Calculated properties

[r²SCAN] ScGeAsS₂ (Pmn2₁, No. 31): ρ_calc = 3.82 g/cm^3, energy above the convex hull of competing phases = 39 meV per atom, cohesive energy = 4.49 eV/atom
[Boltzmann equation in PBEsol] Li2AuVS4 (P-42m), temperature: 300: mean κ_L at 300 K (BTE, PBEsol) = 2.29 W/m-K
[r²SCAN] Mn3As2 (Amm2): largest atomic magnetic moment = 4.00 μB, saturation magnetization = 0.00 T, absolute DOS spin polarization at E_F = 0.0 %, E(lowest non-FM order) − E(FM) = -171 meV per magnetic atom; vs measured: Mn3As2 (C2/m): ordered moment 4.48 μB (for Mn, give or take 0.13, the largest of four Mn sites, at 3 K, by neutron diffraction, on a powder), net moment 0.198 μB/atom (in a field of 10 kOe, at a low temperature, by magnetometry, on a powder)
[r²SCAN] ZrZnInAl (Pmmm, No. 47): volume per atom = 18.4 A^3/atom